[HSE06 hybrid DFT] LiW2N4H3 in R3m, No. 160: computed Eg (direct) = 1.90 eV
[HSE06 hybrid DFT] RbIBr2 in Pnma: computed Eg (direct) = 3.05 eV, computed band gap with SOC = 2.88 eV
[HSE06 hybrid DFT] BaTeO3 in R3m, No. 160: computed Eg (direct) = 2.86 eV; vs expt.: BaTeO3 (P21/m): smallest direct gap = 3.8 eV (powder, diffuse reflectance)
[HSE06 hybrid DFT] BaMoO4 in I4_1/amd, No. 141: computed Eg (direct) = 5.45 eV; vs expt.: BaMoO4 (I41/a): optical gap = 4.43 eV (at an unstated temperature, by optical absorption, on a single crystal)
[r²SCAN+rVV10] KLaGeS4 in P2_1, No. 4: computed Eg (direct) = 2.85 eV; vs expt.: band gap = 3.34 eV
[HSE06 hybrid DFT] Tl2AcAuTe3 in R3m: computed Eg (direct) = 0.39 eV
[HSE06 hybrid DFT] sulvanite Cu3TaTe4: computed Eg (direct) = 2.32 eV, ρ = 6.70 g/cm^3, E_compound − E_competing phases = -116 meV/atom
[HSE06 hybrid DFT] RbNaBaH4 in I4mm, No. 107: computed Eg (direct) = 4.36 eV
[PBE0] CaCuP in P6_3/mmc, No. 194: computed Eg (direct) = 2.16 eV, ρ = 4.02 g/cm^3
[HSE06 hybrid DFT] Lu(IO3)(OH)2 in P1, No. 1: computed Eg (direct) = 5.17 eV
[HSE06 hybrid DFT] Li2Be3Te4 in P-4m2, No. 115: computed Eg (direct) = 2.34 eV
[HSE06 hybrid DFT] HgTh2N2Se2 in P-4m2, No. 115: computed Eg (direct) = 1.35 eV, ρ = 9.00 g/cm^3, E_compound − E_competing phases = 38 meV/atom
[HSE06 hybrid DFT] Rb2BeTiO4 in Cc, No. 9: computed Eg (direct) = 5.97 eV
[HSE06 hybrid DFT] NaBeN in P-6m2: computed Eg (direct) = 2.19 eV
[HSE06 hybrid DFT] AgBiTi2O6 in R3, No. 146: computed Eg (direct) = 3.91 eV, computed band gap with SOC = 3.55 eV, ρ = 7.07 g/cm^3, E_compound − E_competing phases = 62 meV/atom
[HSE06 hybrid DFT] alpha-NaFeO2-type SrHfN2: computed Eg (direct) = 1.83 eV